Calculated properties

SOGGA predicts that Cs₂Lu₂Bi₂S (I4/mmm) has a computed electronic band gap of 0.00 eV.

PBEsol+SOC gives EuNi (Cmcm) (on the lattice of EuPd) a magnetic moment per atom of 3.44 Bohr magnetons per atom.

PBEsol gives ordered SrTe₀.₇₅S₀.₂₅ (Pm3̄m) (+2% axial strain in the [001] direction) a strain energy of 3.381 meV/atom and an axial stress under uniaxial loading (tensile positive) of 1.576 GPa.

MACE-MPA-0 (machine-learned potential) gives ordered CuS₀.₅Te₀.₅ (I4̄2d) a formation enthalpy of -0.13 eV atom⁻¹.

r2SCAN+D3(BJ)+SOC gives a sheet of USbAsO6 (+1% biaxial strain in its plane) (remark: doubtful) a VBM depth below vacuum of 6.52 eV.

HSE12 gives Co3IrN (Pm-3m) a maximum atom-resolved spin moment of 2.056 μ_B.

r²SCAN predicts that SrTaO₃ (I4/mcm) (+1.5% axial strain in the [110] direction) has a mean lateral strain ε_lat of -0.264 %.

HSEsol predicts that CsRb2TcO4 (I-4) has an electron effective mass m* of 1.30 mₑ.

rev-vdW-DF2 predicts that cesium hexafluoroaluminate (I4/m) (remark: doubtful) has a hole eff. mass (directional harmonic avg.) of 8.265 mₑ.

HSE06 gives cubic Laves phase TiCo₂ a DOS within ~0.2 eV of E_F of 0.877 states/eV per atom.

HSE06 gives MnCdNi2 (I4/mmm) a magnetic moment per atom of 0.00 Bohr magnetons per atom.

rev-vdW-DF2 predicts that Sn3S5Se (P3m1) has a formation enthalpy of -0.22 eV atom⁻¹.

Experimentally, C7H7NO3S (P-1) has a volume of 10.10 Å³/atom (120 K, diffraction). r2SCAN+D4 predicts that C₇H₇NO₃S (P1̄) has a mean atomic volume of 9.8 Å3/atom.

LAK gives Lu₄Sn₃PbO₁₄ (R3̄m) (remark: doubtful: it includes the strain energy of another functional's geometry) a formation enthalpy of -2.77 eV atom⁻¹.

PBEsol gives L12 TiCo₃ a DOS within ~0.2 eV of E_F of 1.356 states/eV per atom, a Fermi-surface average of v_F of 2.301 10⁵ m/s, an electron spin polarization in an energy window around E_F of -39.88 % and a maximum atom-resolved spin moment of 0.910 μ_B.

HSE06 predicts that Ag2CdGeS3Se (Cm) has a mean atomic volume of 24.0 Å3/atom.

PBEsol predicts that BaSrHgGe (P42/mmc) has a mean atomic volume of 30.8 Å3/atom.

PBEsol gives In₂Al₅As₄P₃ (R3m) (0.5 GPa) a computed lowest direct bandgap of 0.989 eV.

r²SCAN predicts that MgVF₆ (Fm3̄m) has a density of 2.846 g/cm3, a ⟨d_NN⟩ of 1.859 Å, a unit cell dimension a of 7.615 Å and a V-site bond length averaged over the 6 nearest neighbours of 1.844 Å.

HSE06 predicts that MgNi₂Ga (P4₂/mmc) has a computed electronic band gap of 0.00 eV.

HSE06+D3 gives C₂₆H₁₆O₂ (P2₁/c) (1 GPa) a computed electronic band gap of 2.52 eV.

Stillinger-Weber (force field) gives ordered HgSe₀.₅Te₀.₅ (I2₁2₁2₁) an energy relative to the I4̄2m ordering of -1.173 meV/atom.

r²SCAN gives Ir₂ZnAl (Pm3̄m) a formation enthalpy of -0.69 eV atom⁻¹.

PBEsol predicts that MoCo3Si4 (R3) (-0.5% biaxial strain in the (0001) plane) has a computed electronic band gap of 0.00 eV.